{"compound": "Co2TaWO8", "space_group": "P2", "method": "derived from a Pourbaix diagram (r2SCAN+U, with tabulated energies of ions and oxides)", "largest driving force per Co atom to decompose in water at pH 0 from 1.23 to 1.8 V [eV]": 0.95}
{"compound": "CoTaO4", "space_group": "I41md", "method": "derived from a Pourbaix diagram (r2SCAN+U, with tabulated energies of ions and oxides)", "largest driving force per Co atom to decompose in water at pH 0 from 1.23 to 1.8 V [eV]": 1.00}